Simulation summary

According to r2SCAN, HfWC2 (space group Pmm2) has a volume per atom of 11.6 Å³ per atom. At the PET-OMAD-S+D3(BJ) (machine-learned potential) level, 3C-silicon carbide shows a volume per atom of 10.2 Å³ per atom. In experiments on SiC (F-43m), the volume is 10.35 Å³/atom (diffraction).